Within r2SCAN+D3, scheelite-type PbWO4 (I41/a) (remark: D3 may have made this false) is found to have an electronic permittivity of 4.63. Experiment gives it an electronic permittivity of 4.3 (single crystal, in the basal plane, 293 K, infrared reflectivity oscillator fit).

Within r2SCAN with spin-orbit coupling, bismuth tellurium iodide (P3m1, no. 156) (geometry from r2SCAN plus rVV10 nonlocal correlation) (remark: by independent particles and with the shift to HSE06's gap) is found to have an electronic permittivity of 14.8. Experiment gives BiTeI (P3m1) an electronic permittivity of 19 (in the basal plane).

EuWO4 (I41/a) (on the r2SCAN structure) was studied in r2SCAN with independent particles and r2SCAN's gap, where its electronic permittivity equals 10.7. Measurements on it find an electronic permittivity of 3.24 (scheelite type).

rock-salt NaCl (Fm-3m) was studied in LDA, where its electronic permittivity equals 2.67. Experimentally, NaCl (Fm-3m) has an electronic permittivity of 2.33 (rocksalt, long-wavelength electronic).

cubic lead difluoride was studied in RPBE, where its electronic permittivity equals 3.20. In the lab, PbF2 (Fm-3m) shows an electronic permittivity of 2.9 (fluorite, approximate value).

BaTm2CuO5 (Pnma, no. 62) was studied in PBE, where its electronic permittivity equals 6.40.

CaC2-type barium dioxide was studied in r2SCAN0, where its electronic permittivity equals 3.12.

weissbergite (thallium antimony disulfide) was studied in RPBE, where its electronic permittivity equals 5.51. Experimentally, it has an electronic permittivity of 10.732 (300 K, refractive index dispersion).

rock-salt RbCl (Fm-3m) (on the r2SCAN+rVV10 structure) was studied in PBEsol (remark: on the structure from r²SCAN+rVV10), where its electronic permittivity equals 2.39. In the lab, it shows an electronic permittivity of 2.19 (rock-salt, square of optical refractive index).

indium monoiodide (Cmcm, no. 63) was studied in HSEsol, where its electronic permittivity equals 9.17. When it is measured, the electronic permittivity is 7.7.

Within r2SCAN0, NaCl-type potassium iodide is found to have an electronic permittivity of 2.64. As measured, it has an electronic permittivity of 2.7 (cubic).

magnesite (magnesium carbonate) was studied in RPBE, where its electronic permittivity equals 2.71.

bismuth zinc oxyborate (Pba2, no. 32) was studied in HSE06+D3, where its electronic permittivity equals 4.07.

Cu3CdTi4O12 (Im-3, no. 204) was studied in revPBE+D3, where its electronic permittivity equals 10.4.

Within r2SCAN+U+rVV10 with independent particles and G0W0's gap, orthorhombic copper metagermanate (cell and atomic positions from r²SCAN+U+rVV10) is found to have an electronic permittivity of 3.59. Measurements on CuGeO3 (Pmma) find an electronic permittivity of 3 (along y).

α-tin(II) selenide was studied in r2SCAN+D3, where its electronic permittivity equals 14.8. In the lab, it shows an electronic permittivity of 18 (single crystal, along b, 295 K, far-infrared reflectance).